DFT results

* delafossite AgAlO2 [R-3m], +2.4% biaxial strain in the (10-10) plane, other dimensions held: PBEsol calculated energy band gap 1.2 eV; vs observed: unstrained AgAlO2 (3-layer polytype, R-3m): band gap 3.2 eV (powder, diffuse reflectance)
* TaNiSi [F-43m], -2% biaxial strain in the (001) plane: WC calculated energy band gap 0.0 eV
* trigonal LaIrBiO6 [P312, #149]: PBEsol calculated energy band gap 0.0 eV
* tetragonal HfZn [P4/nmm, #129]: PBEsol calculated energy band gap 0.0 eV
* ScGa5N6 [Cm]: HSE06 calculated energy band gap 3.4 eV
* tetragonal Ta3Pd2 [I4/mmm, #139], +2% (001) biaxial strain: LDA calculated energy band gap 0.0 eV
* Ga4NP2Sb [R3m]: LDA calculated energy band gap 0.0 eV
* tetragonal CdTiTa [P4/nmm, #129]: HSE12s calculated energy band gap 0.0 eV
* B20 RuGe, uniaxial [110] strain of +1%: B3PW91 (remark: doubtful) calculated energy band gap 1.0 eV; vs observed: unstrained RuGe (B20 cubic, P213): band gap 0.15 eV (ceramic, electrical resistivity)
* chalcopyrite MgSiP2 [I-42d, #122], strained +0.75% in shear between [100] and [001]: WC calculated energy band gap 1.3 eV; vs observed: unstrained MgSiP2 (chalcopyrite, I-42d): band gap 2.34 eV (UV-vis-NIR transmittance)
* trigonal CaAgCl3 [P-31m, #162]: PBEsol calculated energy band gap 3.3 eV
* MoAl2Cu [Pmmm]: HSE06 calculated energy band gap 0.0 eV